Computed values

* YFe6Al6 [Immm]: DFT (r2SCAN) largest atomic moment 2.38 μB, magnetisation 0.78 T, size of the spin polarisation at Fermi level 5 %
* Ca4FeO5 [R-3m]: hybrid DFT (HSE06) band gap by HSE06 3.34 eV
* EuPb [P4/mmm]: r2SCAN+rVV10 formation energy -0.73 eV per atom
* SrPdZrSe3 [Cmcm], start: HSE06: GW (G₀W₀@HSE06) theoretical band gap 0.30 eV
* RbLuTe2 [P63/mmc]: DFT (r2SCAN) net magnetic moment 0.00 μB per atom
* NaLiCO3 [P-6]: hybrid DFT (HSE06) formation energy -1.89 eV per atom
* Ba2Mg2TiN4 [P42/mcm]: r2SCAN+rVV10 net magnetic moment 0.00 μB per atom
* Li5MgSnSb [R3m]: r2SCAN+rVV10 density 3.38 g/cm³, cohesive energy 2.57 eV/atom
* Mg5Nb2Se4Cl8 [P-3m1]: r2SCAN+rVV10 net magnetic moment 0.00 μB per atom
* α-PbO2-type MnF2: DFT (r2SCAN) formation energy -2.89 eV per atom [expt.: MnF2 (P42/mnm): formation enthalpy = -803 kJ/mol (298 K)]
* Li2NiSi [F-43m]: DFT (PBE) volume 11.6 Å³ per atom
* Ba2CdP2 [Cmc21]: r2SCAN+rVV10 density 4.93 g/cm³, energy above competing phases -48 meV/atom, cohesive energy 3.66 eV/atom
* TlLaSe2 [R-3m]: hybrid DFT (HSE06) theoretical least direct gap 2.68 eV
* CsPbHfF7 [C2/c]: DFT (PBE) net magnetic moment 0.00 μB per atom
* HgZnF4 [Cmmm]: DFT (r2SCAN) formation energy -2.05 eV per atom
* SiS2 [Pa-3]: rev-vdW-DF2 density 3.23 g/cm³, energy above competing phases 431 meV/atom, states at Fermi level 0.05 per eV per atom [expt.: SiS2 (Ibam): density = 2.02 g/cm³ (298 K)]
* NaCl-type SrTe: r2SCAN with spin-orbit coupling band gap with spin-orbit coupling in r2SCAN 1.90 eV [expt.: smallest direct gap = 3.6 eV (optical spectroscopy)]
* TlGe2Te3 [C2/m]: HSEsol theoretical band gap 0.59 eV
* Ba2CoRuO6 [I4/mmm]: DFT (r2SCAN) density 6.84 g/cm³, energy above competing phases 47 meV/atom, cohesive energy 5.26 eV/atom
* Na2MnH2O [Cc]: DFT (r2SCAN) largest atomic moment 3.43 μB, magnetisation 0.00 T, lead of parallel spins over the best other order -205.4 meV per magnetic atom
* Hg2SiO4 [I-42d]: hybrid DFT (HSE06) theoretical least direct gap 4.45 eV, density 6.67 g/cm³, energy above competing phases 47 meV/atom
* YMnV2O6 [Pmc21]: DFT (r2SCAN) (remark: the magnetic order is undecided) largest atomic moment 4.08 μB, magnetisation 0.00 T, size of the spin polarisation at Fermi level 0.0 %
* ScZrGe3 [Pmmn]: DFT (r2SCAN) formation energy -0.72 eV per atom
* NiPtAl [P-3m1]: DFT (PBE) formation energy -0.68 eV per atom
* LiTaMoO6 [P-421m]: DFT (r2SCAN) formation energy -2.56 eV per atom
* CsLaHf2O6 [Pmc21]: DFT (r2SCAN) density 8.41 g/cm³, energy above competing phases 21 meV/atom, cohesive energy 6.91 eV/atom
* LiTiPdGa [F-43m], temperature: 300, doping: 20: r2SCAN's bands with HSE06's correction to the gap (with spin-orbit coupling) theoretical band gap with spin-orbit coupling, negative for an overlap 1.16 eV
* EuAgAs [P63/mmc]: DFT (PBE) volume 23.9 Å³ per atom [expt.: volume = 23.86 Å³/atom (diffraction)]
* BaMnF4 [Cmc21]: r2SCAN+U+rVV10 theoretical band gap 4.08 eV
* ScPtAs [Pnma]: DFT (r2SCAN) theoretical band gap 0.00 eV
* La3Cu3As4 [C2/m]: r2SCAN+rVV10 volume 22.0 Å³ per atom
* RbBaAlF6 [P63mc]: DFT (r2SCAN) density 4.57 g/cm³, energy above competing phases -4 meV/atom, cohesive energy 5.15 eV/atom